Simulation summary

When ordered Ta0.5Nb0.5OBr2 (P1, no. 1) is calculated with HSE, the calculated band gap E_g is 1.74 eV.

We ran G0W0 with spin-orbit coupling on ScLiSe2 (Fd-3m, no. 227) and found that its calculated band gap E_g is 2.37 eV.

We ran HSE on Al4Sb2O9 (P321, no. 150) and found that its calculated band gap E_g is 4.23 eV.

We ran HSE on Sn2SrCl6 (P-62m, no. 189) and found that its calculated band gap E_g is 3.25 eV.

When BeLiI3 (C2/m, no. 12) is calculated with HSE, the calculated band gap E_g is 4.86 eV.

We ran HSE on Cd2P3I (C2/c, no. 15) and found that its calculated band gap E_g is 1.80 eV. In the lab, it shows a band gap of 1.74 eV (powder).

We ran HSE on CdBaS2 (Pnma, no. 62) and found that its calculated band gap E_g is 2.78 eV.

We ran HSE on Cd2NaSbTe (P3m1, no. 156) and found that its calculated band gap E_g is 0.65 eV.

We ran HSE on strontium dicarbide-II (C2/c, no. 15) and found that its calculated band gap E_g is 3.48 eV.

We ran HSE on Ga2BeO4 (Fd-3m, no. 227) and found that its calculated band gap E_g is 5.92 eV.

When GaAgTeSe (Pna21, no. 33) is calculated with DD-RSH-CAM with spin-orbit coupling, the calculated band gap E_g is 1.72 eV.

When Li2GeO3 (Pna21) is calculated with r²SCAN, the calculated band gap E_g is 4.22 eV. In the lab, Li2GeO3 (Cmc21) shows an optical gap of 6.0 eV.

We ran HSE on SrAl2O7B2 (R32, no. 155) and found that its calculated band gap E_g is 6.39 eV.

When AlCaLi6Si (P3m1, no. 156) is calculated with r²SCAN, the calculated band gap E_g is 0.00 eV.

When NbOCl3 (P-421m) is calculated with HSE, the calculated band gap E_g is 4.11 eV.

When KNaSn2Br6 (R3) is calculated with HSE, the calculated band gap E_g is 2.77 eV.